## post-perovskite magnesium metagermanate in Cmcm, biaxial ε∥ = -0.5%, (100) plane
DFT-HSE06 results
calculated minimum direct energy gap: 4.824 eV
experiment: unstrained MgGeO3 (Pbca): optical gap 5.68 eV (polycrystal, 295 K, diffuse reflectance)

## Ag2RaSiS4 in I-42m
DFT-r2SCAN results
calculated VBM–CBM gap: 1.44 eV

## Mg3BN3 in P4/mmm, +3% biaxial strain in the (001) plane, other dimensions held
DFT (LDA) results
remark: doubtful: the gap is so narrow that the bands may be crossed or inverted
calculated VBM–CBM gap: 0.10 eV

## LiTlC in F4̄3m
DFT-PBEsol results
Hill shear modulus: 56.70 GPa
Young's modulus (Voigt–Reuss–Hill average): 138.2 GPa
elastic stiffness coefficient c11: 186.3 GPa
elastic stiffness coefficient c12: 29.64 GPa
elastic stiffness coefficient c44: 45.56 GPa
polycrystalline Poisson's ratio ν (Hill average): 0.219

## Hf₄PtCu in P4/mmm
SevenNet-0 (machine-learned potential) results
remark: without LO-TO splitting
highest Γ-point phonon frequency: 141 cm⁻¹

## TiNiCuAl in P63mc
HISS results
calculated VBM–CBM gap: 0.00 eV

## AcInSe2 in P21/m
r2SCANh results
calculated minimum direct energy gap: 2.332 eV

## CoSn2 in I4/mcm, +1.2% uniaxial strain along [100]
DFT-r2SCAN results
DOS within ~0.2 eV of EF: 0.443 states/eV per atom
strain-induced change in total energy: 1.577 meV atom⁻¹
uniaxial normal stress (compression negative): 2.358 GPa

## NiCu₄ in C2/m
DFT-r2SCAN results
DOS within ~0.4 eV of EF: 0.523 states/eV per atom

## ordered Mg₀.₂₅Zn₀.₇₅Te in P3m1
DFT-PBEsol results
remark: without LO-TO splitting
highest Γ-point phonon frequency: 281 cm⁻¹

## YIrNiP₂ in I4̄m2
DFT-r2SCAN results
DOS within ~0.2 eV of EF: 0.607 states/eV per atom
direction-averaged Drude plasma frequency: 4.022 eV
in-plane Drude plasma frequency: 3.259 eV
c-axis unscreened plasma energy: 5.225 eV
⟨ρλ⟩ (orientational average): 13.32 10⁻¹⁶ Ω m²
basal-plane resistivity scaling figure of merit (ρ0λ): 17.91 10⁻¹⁶ Ω m²

## MgCd₂Zn₂Se₅ in I4̄m2
PET-MAD-S 1.6 (machine-learned potential) results
Hill shear modulus: 20.36 GPa
Young's modulus (Voigt–Reuss–Hill average): 54.10 GPa
elastic stiffness coefficient c11: 84.54 GPa
elastic stiffness coefficient c12: 26.81 GPa
elastic stiffness coefficient c13: 44.74 GPa
elastic stiffness coefficient c33: 71.96 GPa

## Nb₃Ru₄Ag in I4/mmm
HISS results
mean atomic volume: 15.3 A^3/atom

## hafnon (hafnium orthosilicate), biaxial ε∥ = +2%, (110) plane
DFT (LDA) results
mean atomic volume: 10.6 A^3/atom
experiment: unstrained HfSiO4 (I41/amd): volume 10.73 Å³/atom (diffraction)

## Pt2CuLi in Fm-3m
DFT (LDA) results
DOS within ~0.2 eV of EF: 0.731 states/eV per atom
average Fermi velocity: 3.872 10⁵ m/s

## Pb2Sn2Se2TeS in Cm, +1.6% uniaxial strain along [010]
PET-OMAD-S (machine-learned potential) results
minimum optical phonon frequency ω_min at the Γ point (imaginary modes negative): 16.13 cm⁻¹

## Mg₃ZnGe₄As₈ in P1
rev-vdW-DF2 results
remark: doubtful: it includes the strain energy of another functional's geometry
excess enthalpy over a mechanical mixture of Pna21 ZnGeAs₂ and Pna21 MgGeAs₂: 4.998 meV atom⁻¹

## In₆AlP₄As₃ in R3m
DFT-r2SCAN results
orientationally averaged effective hole mass (harmonic average): 0.164 m0

## Co₂Zn₂Ge in P3̄m1
DFT-r2SCAN results
mass density: 8.042 g cm⁻³
mean nearest-neighbour distance: 2.397 angstrom
a: 3.935 angstrom
c lattice constant: 4.945 angstrom
avg. NN distance at the Zn site (11 neighbors): 2.665 angstrom

## ordered Sn₀.₅Ge₀.₁₂₅Si₀.₃₇₅ in R3m, +6.75% shear, axes [11̄00] and [0001]
SevenNet-l3i5 (machine-learned potential) results
remark: without LO-TO splitting
highest Γ-point phonon frequency: 400 cm⁻¹

## MgAg₂SnSe₄ in I4̄2m
r2SCAN+rVV10 results
orientationally averaged effective hole mass (harmonic average): 0.234 m0

## CuZn2AlTe4 in I-42m
DFT-r2SCAN results
orientationally averaged effective hole mass (harmonic average): 0.316 m0

## BeZn3Cd2S4Se2 in P1
DFT-HSE06 results
enthalpy of formation: -0.90 eV/atom

## Mg₃HgSe₂Te₂ in R3m
LDA+U results
me*: 0.08 m0

## Cd4HgSeTe4 in I-4
PET-MAD-S 1.6 (machine-learned potential) results
elastic stiffness coefficient c44: 18.78 GPa
polycrystalline Poisson's ratio ν (Hill average): 0.353
aggregate compressional wave velocity VP: 3.065 km s⁻¹
isotropic aggregate VS: 1.462 km s⁻¹
elastic Debye temperature θD: 151.2 K

## ScCd₂ in P6/mmm
BEEF-vdW results
minimum optical phonon frequency ω_min at the Γ point (imaginary modes negative): 49.90 cm⁻¹

## GaAl₃N₃P in Cm, biaxial ε∥ = -1.5%, (010) plane
DFT (LDA) results
remark: doubtful: the gap is so narrow that the bands may be crossed or inverted
calculated minimum direct energy gap: 0.117 eV

## CeTaSbO in P4/nmm
SevenNet-l3i5 (machine-learned potential) results
elastic stiffness coefficient c44: 55.78 GPa
polycrystalline Poisson's ratio ν (Hill average): 0.370
aggregate compressional wave velocity VP: 3.649 km s⁻¹
isotropic aggregate VS: 1.657 km s⁻¹
elastic Debye temperature θD: 204.5 K

## In₅Ga₂Sb₃As₄ in R3m
DFT-PBEsol results
remark: without LO-TO splitting
highest Γ-point phonon frequency: 240 cm⁻¹

## Mn₂Pb₃Se₂Te₃ in R3m
SevenNet-l3i5 (machine-learned potential) results
remark: not the ground state
enthalpy of formation: -0.33 eV/atom

## ScTi₂Zn₆ in P6/mmm
DFT-r2SCAN results
mean atomic volume: 15.5 A^3/atom

## AuAg₄Sn in C2/m
DFT-r2SCAN results
enthalpy of formation: -0.01 eV/atom